Simulation summary

TiCoIrAl (Pmmm) by GGA-PBE => cell parameter a 3.299 Å, b-axis lattice constant 4.035 Å, unit cell dimension c 4.076 Å, density ρ 9.974 g/cm³, mean nearest-neighbor separation 2.606 Å, minimum distance from Al to its nearest neighbors 2.606 Å
In₂PAs (P3m1) by GGA-PBEsol => bulk modulus K 59 GPa
MoV₃S₈ (C2/m) by r²SCAN => density ρ 4.197 g/cm³, mean nearest-neighbor separation 2.325 Å, cell parameter a 10.53 Å, b-axis lattice constant 6.393 Å, unit cell dimension c 5.941 Å, conventional unit cell angle β 90.52 degrees
V₃SSe₂Te₃, free-standing 2D crystal, lattice parameters set to Pt₃SSe₂Te₃ values by rev-vdW-DF2 => spin polarization near EF 78.91 %, maximum atom-resolved spin moment 1.520 Bohr magnetons
NaTl-type LiIn by GGA-PBEsol => cell volume per atom 19 Å3/atom [observed: volume = 19.53 Å³/atom (diffraction)]
Al₂PAs (F4̄3m) by GFN1-xTB (tight binding) => bulk modulus K 69 GPa
LuGa₂AlO₆ (R3) by HSE06@PBE => theoretical lowest direct bandgap 5.430 eV
hafnium titanate (I4̄m2), -1.6% biaxial strain parallel to (001) by GGA-PBEsol => strain energy per atom 5.787 meV/atom, half-trace of the in-plane stress tensor (compression negative) -4.517 GPa
BiSc₃SeTe₅ (Cm) by LDA (remark: doubtful: it includes the strain energy of another functional's geometry) => ΔEf -0.9 eV per atom
GaAlP₂ (P3m1) by GFN1-xTB (tight binding) => stiffness matrix element C44 30.40 GPa, νH 0.268, Vickers hardness HV from an empirical formula 5.671 GPa, isotropic aggregate VP 6.282 km s⁻¹, shear sound speed (polycrystalline) 3.536 km s⁻¹, θD from elastic constants 418.5 K
Sc3YAlN5 (R3m) by PET-MAD-S 1.6 (machine-learned potential) (remark: without LO-TO splitting) => highest optical phonon frequency at Γ 697 cm-1
K₄ZnP₂ (R3̄m), -0.5% biaxial strain parallel to (0001) by GGA-PBE => (0001) out-of-plane strain 0.178 %
Ga₅AlSb₆ (P3m1) by PET-OMAD-S (machine-learned potential) (remark: without LO-TO splitting) => highest optical phonon frequency at Γ 318 cm-1
TaVSn₂S₆TeSe (P3m1), under biaxial strain of +2.4% in the (0001) plane, other dimensions fixed by r²SCAN => density of states within about 0.4 eV of the Fermi energy 0.326 states/eV per atom, spin polarization near EF 42.41 %, maximum atom-resolved spin moment 1.467 Bohr magnetons
hexagonal tungsten carbide (P6̄m2), under biaxial strain of -3% in the (0001) plane, other dimensions fixed by GGA-PBE (remark: without LO-TO splitting) => highest optical phonon frequency at Γ 652 cm-1
PbSnO2 (Cmc21), at 1.5 GPa by PBE+rVV10L (remark: doubtful: the k-points may have missed a band edge, or a crossing of bands) => electron effective mass m* 0.26 m₀
cotunnite-type calcium hydride (Pnma), shear strain of +4.5% between the [001] and [100] directions by PET-OMAD-S (machine-learned potential) => strain energy per atom 2.525 meV/atom, shear component of the stress tensor 1.590 GPa
CdIn₂Se₂Te₂ (C2), +1.5% axial strain in the [100] direction by HSE06 => theoretical lowest direct bandgap 1.329 eV
Li₂SrGa₂ (I4/mmm) by LDA => density of states within about 0.2 eV of the Fermi energy 0.315 states/eV per atom
WMoRu₆ (P6̄m2) by GGA-PBEsol => density of states within about 0.2 eV of the Fermi energy 0.984 states/eV per atom, GH 185.1 GPa, E_Hill 468.8 GPa, stiffness matrix element C11 565.1 GPa, stiffness matrix element C12 224.0 GPa, stiffness matrix element C13 198.5 GPa
NiFe (Fmmm), uniaxially strained by +2% along [100], zero transverse strain by GGA-PBEsol => density of states within about 0.2 eV of the Fermi energy 0.920 states/eV per atom, spin polarization near EF -56.66 %, maximum atom-resolved spin moment 2.612 Bohr magnetons, strain energy per atom 4.743 meV/atom, uniaxial stress σ (positive in tension) 6.667 GPa [observed: unstrained Fe0.5Ni0.5 (alloy, Fm-3m): ordered moment = 2.54 μB (single crystal, for Fe, 300 K, disordered, neutron scattering)]
Mg₂ScPO₂ (I4/mmm), under 16 GPa pressure by r²SCAN => density of states within about 0.2 eV of the Fermi energy 0.015 states/eV per atom
NaLi₂Bi₃S₆ (C2/m), under biaxial strain of +3% in the (010) plane, other dimensions fixed by GGA-PBE => minimum optical phonon frequency ω_min at the Γ point (imaginary modes negative) -106.3 cm-1, average electronic part of the relative permittivity 8.784, mean long-wavelength refractive index 2.964
Cs₂LiMnC₆N₆ (Fm3̄m) by SevenNet-0 (machine-learned potential) => cell volume per atom 20 Å3/atom [observed: volume = 18.96 Å³/atom (diffraction)]
NbW₂ReS₈ (Pmm2) by r2SCAN+D3(BJ) => cell volume per atom 18 Å3/atom
Fe₄Ni (Fmmm), -1% biaxial strain parallel to (001) by PET-OMat-S (machine-learned potential) => cell volume per atom 11 Å3/atom
Al7PAs5Sb (R3m) by PET-OMAD-S (machine-learned potential) => minimum optical phonon frequency ω_min at the Γ point (imaginary modes negative) 35.97 cm-1
Ir₂GeSi (Pmn2₁), -3% axial strain in the [100] direction by GGA-PBEsol => density of states within about 0.2 eV of the Fermi energy 0.417 states/eV per atom, strain energy per atom 2.667 meV/atom, uniaxial stress σ (positive in tension) -2.094 GPa
Pt₃Cu₃Al₂ (R3̄m) by PET-OMat-S (machine-learned potential) => stiffness matrix element C11 268.5 GPa, stiffness matrix element C12 127.8 GPa, stiffness matrix element C13 113.6 GPa, stiffness matrix element C33 244.3 GPa, stiffness matrix element C44 25.30 GPa
FeNiB₂ (I4̄m2), -3% biaxial strain parallel to (110) by GGA-PBEsol => cell parameter a 2.919 Å, unit cell dimension c 14.12 Å, density ρ 7.530 g/cm³, mean nearest-neighbor separation 1.896 Å, minimum distance from B to its nearest neighbors 1.777 Å, longest B–neighbour distance in the first coordination sphere 1.777 Å
zinc-blende SiGe, +1.2% biaxial strain parallel to (110) by LDA (remark: without LO-TO splitting) => highest optical phonon frequency at Γ 412 cm-1 [observed: Si0.5Ge0.5 (diamond-type random alloy, Fd-3m): highest zone-centre phonon = 490 cm⁻¹ (film, 300 K, Raman scattering)]
ScIn2B3N6 (P31m) by MACE-MPA-0 (machine-learned potential) (remark: without LO-TO splitting) => highest optical phonon frequency at Γ 999 cm-1